Computed values

layered LiTiO2(11-20) in #166, slab thickness = 5.8 Å / GGA-PBEsol / surface energy γ: 1.8 J/m^2
iridium oxide (IrO2) in #205, (110) surface plane, slab thickness = 5.2 Å / r²SCAN (remark: doubtful: the cells may differ in a second way, such as a distortion that only some of them made, so their differences needn't come from the stated change) / surface energy γ: 2.2 J/m^2
B1 zinc oxide(001), slab thickness = 10.7 Å / PBE+D3(BJ) (remark: doubtful: it includes the strain energy of another functional's geometry) / surface energy γ: 0.9 J/m^2
VCoSi in #216, neutral Si-on-vanadium antisite defect (Si_V), 24-atom supercell, referenced to the pure elements / MACE-MPA-0 (machine-learned potential) / formation enthalpy: 0.6 eV
rutile ruthenium dioxide(001), slab thickness = 6.2 Å / GGA-PBEsol / density of electronic states g(E) within roughly 0.2 eV on either side of the Fermi level: 0.573 states/eV per atom
K2PdC2 in #164, neutral H in an interstitial position (H_i), 30-atom supercell / PBE0@PBE / computed highest occupied to lowest unoccupied eigenvalue gap: 1.652 eV / net spin magnetisation per cell: 1 Bohr magnetons / maximum site-projected spin moment: 0.265 Bohr magnetons
Cu3Al in P21/m, neutral Cu vacancy (next to 1 Al and 11 Cu), 32-atom cell, Cu-rich / GGA-PBEsol / formation enthalpy: 1.2 eV
NbCrN in P4/nmm, Cu substituting for Cr, under -1.2% of biaxial strain in the (001) plane, 25% Cu / DFT-LDA / density of electronic states g(E) within roughly 0.4 eV on either side of the Fermi level: 0.474 states/eV per atom
ditantalum nitride (Ta2N) in #164, (10-10) surface plane, slab thickness = 10.8 Å / r²SCAN (remark: doubtful: it includes the strain energy of another functional's geometry) / surface energy γ: 3.2 J/m^2
ordered Ga0.25Al0.75P0.75As0.25 in #160, neutral P vacancy (V_P) (next to 4 Al), 32-atom supercell / GGA-PBE / computed largest spacing between adjacent energy levels near the Fermi level: 0.323 eV / computed highest occupied to lowest unoccupied eigenvalue gap: 0.000 eV
MgSn2O3(010) in #11, slab thickness = 8.0 Å / LAK (remark: doubtful: it includes the strain energy of another functional's geometry) / surface energy γ: 0.6 J/m^2
ZnSiSb2(11-20) in #156, slab thickness = 4.3 Å / GGA-PBE / electron affinity (EA): 4.3 eV
TaNbC2 in P-6m2, neutral C vacancy (next to 2 Nb and 3 Ta), 32-atom cell / DFT-LDA / density of electronic states g(E) within roughly 0.4 eV on either side of the Fermi level: 0.393 states/eV per atom
CoNiCdGe in #99 / GGA-PBEsol / c13: 117.7 GPa / c33: 201.9 GPa / c44: 69.91 GPa / Poisson's ratio (Hill): 0.332 / longitudinal wave velocity of the polycrystalline aggregate: 4.909 km s⁻¹ / polycrystalline transverse sound velocity: 2.463 km s⁻¹
wurtzite zinc telluride / GGA-PBEsol / average volume per atom: 28 A^3/atom; vs lab value: volume = 27.59 Å³/atom (diffraction)
BiSb3Se3Te3 in #8, atomically thin sheet, 1 layer thick / r²SCAN (remark: doubtful) / electron affinity (EA): 4.6 eV
IrAgSi2 in #31 / GGA-PBEsol / average volume per atom: 15 A^3/atom
Sc2TaNbO8 in P2, Hf substituting for Sc (site 1 of 2), 1 in 4 / GGA-PBE / net spin magnetisation per cell: 1 Bohr magnetons / maximum site-projected spin moment: 0.309 Bohr magnetons
ordered Mg0.75Zn0.25O in #12 / GGA-PBE / lattice constant a: 10.01 Å / lattice constant b: 3.022 Å / unit cell dimension c: 5.228 Å / mass density: 4.314 g/cm^3 / average nearest-neighbor distance: 2.126 Å / conventional unit cell angle β: 100.1 °
Ta6C5Si, (100) slab, t_film ≈ 10 Å, surface ∥ parent {110}_cubic / GGA-PBEsol / work function Φ: 4.0 eV
Ta3SbO8F4 in Fmmm / GGA-PBEsol / heat of formation: -2.6 eV per atom
ordered Sn0.5Ge0.5Se0.5Te0.5(11-20) in #160, slab thickness = 6.3 Å / GGA-PBE / electron affinity (EA): 4.2 eV
ordered ZnSn0.5Si0.5N2 in #7 / PET-OMAD-S+D3(BJ) (machine-learned potential) / bulk modulus B0: 176 GPa
ScGa2Al3N6 in #8, neutral Ga vacancy (V_Ga) (site 1 of 2), 36-atom supercell / r²SCAN / computed largest spacing between adjacent energy levels near the Fermi level: 2.406 eV / computed highest occupied to lowest unoccupied eigenvalue gap: 0.389 eV